r2SCAN+U+rVV10 run on AgFeO4Se [P2_1/c] finished: calculated minimum direct band gap = 2.00 eV
r2SCAN+U, by a search for non-collinear orders run on Ag7Mg7Fe3AlO3F27 [P3] finished: net moment μ_net with unconstrained spin directions = 0.00 μB per formula unit
PBEsol+DMFT at 600 K with a fixed double counting, paramagnetic run on Co3H [P63/mmc], double counting: fixed, kelvin: 600 finished: DMFT gap in the paramagnetic phase = 0.0 eV, DMFT mass enhancement = 2.10, DMFT Sommerfeld coefficient per mole of formula units = 55.8 mJ/(mol K²), maximum single-axis long-lived local moment of the paramagnetic phase from DMFT = 0.80 μ_B, largest DMFT instantaneous on-site magnetic moment (z component) = 1.65 μ_B
r2SCAN+rVV10 run on Te3YZr2 [P-6m2] finished: E_form = -1.21 eV atom⁻¹
DFT (r2SCAN) run on δ-NiIn [Pm-3m] finished: atomic volume = 15.1 Å³/atom
DFT (r2SCAN) run on F7PdScZn [Pmmm] finished: E_form = -2.68 eV atom⁻¹
rev-vdW-DF2 run on Co3MnSc2 [P6_3/mmc] finished: calculated density = 6.69 g cm⁻³, decomposition energy (negative if stable) = 0 meV atom⁻¹, N(E_F) = 0.75 per eV per atom
hybrid DFT (HSE06) run on orthorhombic perovskite BiInO3 [Pna2_1] finished: calculated minimum direct band gap = 4.30 eV
r2SCAN+rVV10 run on CoGeNS2 [P4/mmm] finished: calculated density = 3.37 g cm⁻³, decomposition energy (negative if stable) = 241 meV atom⁻¹, crystal binding energy relative to isolated atoms = 4.17 eV atom⁻¹, N(E_F) = 0.17 per eV per atom
DFT (r2SCAN) run on Ba3SrZn2Ir2O12 [Pn-3m] finished: atomic volume = 13.1 Å³/atom
r2SCAN+rVV10 run on In2SbTe5 [P1] finished: net magnetization = 0.00 μB per atom
DFT (r2SCAN) run on BaO5Ru2 [Cmmm] finished: atomic volume = 12.4 Å³/atom
r2SCAN+U run on Cu2O4Si [Fddd] finished: modulus of rigidity = 62 GPa, Young's modulus E = 155 GPa
r2SCAN+rVV10 run on BeGaP3Si [I-42d] finished: calculated density = 3.12 g cm⁻³, decomposition energy (negative if stable) = 16 meV atom⁻¹, crystal binding energy relative to isolated atoms = 4.19 eV atom⁻¹
DFT (r2SCAN) run on AuMgTi2 [Pm] (remark: the magnetic order is undecided) finished: maximum atomic magnetic moment μ_max = 0.55 μ_B, spontaneous magnetization = 0.00 T, Fermi-level spin polarization magnitude = 0.00 %, E(lowest non-FM order) − E(FM) = -3 meV per magnetic atom
DFT (r2SCAN) run on C10Ca3Co9RuY7 [P2] finished: incompressibility = 120 GPa
r2SCAN+rVV10 run on AsHgNa(102) surface [Pnma] finished: surface energy σ = 0.51 J/m2
G0W0@r2SCAN run on SrCdSb2O7 [Imma] finished: calculated difference between the direct and fundamental G0W0 band gaps without excitonic effects = 0.09 eV
r2SCAN+rVV10 run on GaNbSbO5 [C2/c] finished: calculated density = 5.90 g cm⁻³, decomposition energy (negative if stable) = 70 meV atom⁻¹, crystal binding energy relative to isolated atoms = 5.56 eV atom⁻¹
DFT (r2SCAN) run on C2Mn2TmY [P-4m2] finished: calculated density = 6.71 g cm⁻³, decomposition energy (negative if stable) = 5 meV atom⁻¹, N(E_F) = 0.27 per eV per atom
DFT (r2SCAN) run on In3S5Tl [C2/m] finished: atomic volume = 24.3 Å³/atom [expt.: volume 23.56 Å³/atom (diffraction)]
DFT (r2SCAN) run on CoGa2La5 [Pbam] finished: calculated density = 6.40 g cm⁻³, decomposition energy (negative if stable) = 25 meV atom⁻¹, crystal binding energy relative to isolated atoms = 4.13 eV atom⁻¹, N(E_F) = 0.81 per eV per atom
r2SCAN+rVV10 run on AsCu2F [P2_1] finished: atomic volume = 13.8 Å³/atom
r2SCAN+D4 run on BiGa3GeLiSb [R3m] finished: E_form = -0.17 eV atom⁻¹
DFT (PBEsol) run on Co3CrY2 [R-3m] (remark: the magnetic order is undecided) finished: maximum atomic magnetic moment μ_max = 0.62 μ_B, spontaneous magnetization = 0.00 T, Fermi-level spin polarization magnitude = 0.00 %, E(lowest non-FM order) − E(FM) = -2 meV per magnetic atom
r2SCAN+rVV10 run on Mn2Pd [Cmcm] finished: calculated density = 8.18 g cm⁻³, crystal binding energy relative to isolated atoms = 4.13 eV atom⁻¹, N(E_F) = 0.639 per eV per atom
hybrid DFT (HSE06) run on FFeO3Ti [P4_1] finished: HSE06 mean altermagnetic band splitting = 0.126 eV
DFT (r2SCAN) run on GePdSn [Cmce] finished: atomic volume = 19.6 Å³/atom
OFR2 run on FeGe2 [I4/mcm] finished: net magnetization = 0.00 μB per atom
DFT (r2SCAN) run on MnBe4Al [P63mc] finished: calculated density = 3.42 g cm⁻³, decomposition energy (negative if stable) = -18 meV atom⁻¹, N(E_F) = 0.35 per eV per atom
r2SCAN+U run on AlCoFe2In3O10 [R3m] finished: incompressibility = 186 GPa
DFT (r2SCAN) run on NbO2 [P2_1/c], spin polarization neglected finished: calculated E_g = 0.00 eV [expt.: NbO2 (I41/a): band gap 0.88 eV]